{"compound": "NbN (niobium nitride)", "space_group": "I41md, #109", "method": "LDA", "V/N [Å³/atom]": 10.5, "experiment": "NbN (Fm-3m): volume = 10.50 Å³/atom (diffraction)"}
{"compound": "MgCuO2", "space_group": "Cm, #8", "method": "MACE-MPA-0 (machine-learned potential)", "V/N [Å³/atom]": 12.0}
{"compound": "SbSBr (antimony sulfobromide)", "space_group": "Pnma, #62", "system": "+2.25% biaxial strain in the (001) plane", "method": "PBE+D3(BJ)", "V/N [Å³/atom]": 26.7, "experiment": "unstrained SbSBr (Pnma): volume = 26.75 Å³/atom (diffraction)"}
{"compound": "PtPdGeSi", "space_group": "Pmn21, #31", "method": "PBEsol", "V/N [Å³/atom]": 15.3}
{"compound": "B2 nickel monoaluminide", "method": "r2SCAN", "V/N [Å³/atom]": 11.7, "experiment": "volume = 11.96 Å³/atom (diffraction)"}
{"compound": "HfTi6C7", "space_group": "R-3m, #166", "system": "at 4 GPa", "method": "MACE-MPA-0 (machine-learned potential)", "V/N [Å³/atom]": 10.4}
{"compound": "YScAlN3", "space_group": "I4mm", "system": "at 3 GPa", "method": "CHGNet 0.3.0+D3(BJ) (machine-learned potential)", "V/N [Å³/atom]": 11.5}
{"compound": "V6CN5", "space_group": "P2/m, #10", "system": "-1% biaxial strain in the (001) plane", "method": "r2SCAN", "V/N [Å³/atom]": 8.6}
{"compound": "Sr2ScTaO6", "space_group": "P4/mmm", "method": "PBEsol", "V/N [Å³/atom]": 13.2}
{"compound": "In2AlGaO6", "space_group": "Cm, #8", "system": "-4.5% biaxial strain in the (100) plane", "method": "SevenNet-0 (machine-learned potential)", "V/N [Å³/atom]": 12.0}
{"compound": "TeMoO6", "space_group": "P4/mmm", "system": "at 4.5 GPa", "method": "CHGNet 0.3.0 (machine-learned potential)", "V/N [Å³/atom]": 13.8}
{"compound": "C5Si3", "space_group": "P3m1, #156", "system": "at 2 GPa", "method": "PET-OMat-S (machine-learned potential)", "V/N [Å³/atom]": 9.2}
{"compound": "Na2LiInP2", "space_group": "P-4m2", "method": "PET-OMAD-S (machine-learned potential)", "V/N [Å³/atom]": 20.3}
{"compound": "TaNbSe5", "space_group": "Cmcm, #63", "method": "PBE", "V/N [Å³/atom]": 40.1}
{"compound": "RbLi2CrO3", "space_group": "Cmcm, #63", "method": "PBE+U", "V/N [Å³/atom]": 13.3}
{"compound": "B11 TiCu", "method": "EAM (force field)", "V/N [Å³/atom]": 14.8, "experiment": "volume = 14.22 Å³/atom (diffraction)"}
{"compound": "Li3TaO4 (lithium orthotantalate)", "space_group": "Pmn21, #31", "method": "PBE", "V/N [Å³/atom]": 11.6, "experiment": "Li3TaO4 (C2/c): volume = 9.43 Å³/atom (293 K, diffraction)"}
{"compound": "BSb (boron antimonide)", "space_group": "Fmm2, #42", "method": "rev-vdW-DF2", "remark": "doubtful", "V/N [Å³/atom]": 23.0}
{"compound": "zinc-blende GaN", "space_group": "F-43m", "system": "+1% uniaxial strain along [111]", "method": "PBEsol", "V/N [Å³/atom]": 11.4, "experiment": "unstrained GaN (P63mc): volume = 11.52 Å³/atom (diffraction)"}
{"compound": "PdPtSn2", "space_group": "Pmn21, #31", "method": "PBEsol", "V/N [Å³/atom]": 19.1}
{"compound": "NiSi2 (nickel disilicide)", "space_group": "Fm-3m, #225", "system": "-1.5% uniaxial strain along [001]", "method": "LDA", "V/N [Å³/atom]": 12.6, "experiment": "unstrained NiSi2 (Fm-3m): volume = 13.17 Å³/atom (diffraction)"}
{"compound": "K2AgAlCl6", "space_group": "Fm-3m", "system": "+0.8% biaxial strain in the (001) plane", "method": "PET-MAD-S 1.6+D3(BJ) (machine-learned potential)", "V/N [Å³/atom]": 25.1}
{"compound": "B6N5Sb", "space_group": "Amm2", "method": "GFN1-xTB (tight binding)", "V/N [Å³/atom]": 10.4}
{"compound": "R8 Ge", "space_group": "R-3", "method": "Tersoff (force field)", "V/N [Å³/atom]": 20.9, "experiment": "Ge (Fd-3m): volume = 22.63 Å³/atom (diffraction)"}
{"compound": "ScPS4 (scandium thiophosphate)", "space_group": "I-4, #82", "method": "PBE", "V/N [Å³/atom]": 25.6}
{"compound": "BaSrMg4P4", "space_group": "P-3m1, #164", "method": "PBE", "V/N [Å³/atom]": 24.4}
{"compound": "Pt5InSi", "space_group": "P4/mmm, #123", "method": "MACE-MPA-0 (machine-learned potential)", "V/N [Å³/atom]": 16.2}
{"compound": "HfSiC2", "space_group": "P63mc, #186", "method": "MACE-MPA-0 (machine-learned potential)", "remark": "doubtful: it relaxed to a cell whose proportions differ from the given one's by over 8%", "V/N [Å³/atom]": 13.0}
{"compound": "In3Sb2As", "space_group": "P3m1, #156", "method": "SevenNet-0 (machine-learned potential)", "V/N [Å³/atom]": 34.2}
{"compound": "YHF", "space_group": "F-43m, #216", "method": "LDA", "V/N [Å³/atom]": 12.3}
{"compound": "CsNiP3O9", "space_group": "P-6c2, #188", "method": "PBE+U", "V/N [Å³/atom]": 14.7}
{"compound": "D022 niobium trialuminide", "space_group": "I4/mmm, #139", "method": "LDA", "V/N [Å³/atom]": 15.3}